Calculated properties

r2SCAN meta-GGA predicts that a (110)-oriented tetragonal Ti5Te4 surface in I4/m has an E_surf of 0.31 J m-2.
r2SCAN meta-GGA gives trigonal Ti2VC3 in P-3m1 a magnetic moment per atom of 0.00 μB per atom.
HSEsol predicts that cubic Mg2FeH6 (magnesium iron hydride) in Fm-3m has a volume of 7.0 A^3/atom. Experimentally, Mg2FeH6 (Fm-3m) has a volume of 7.38 Å³/atom (diffraction).
r2SCAN meta-GGA gives tetragonal Y2O2S (yttrium oxysulfide) in I4/mmm a volume of 16.8 A^3/atom.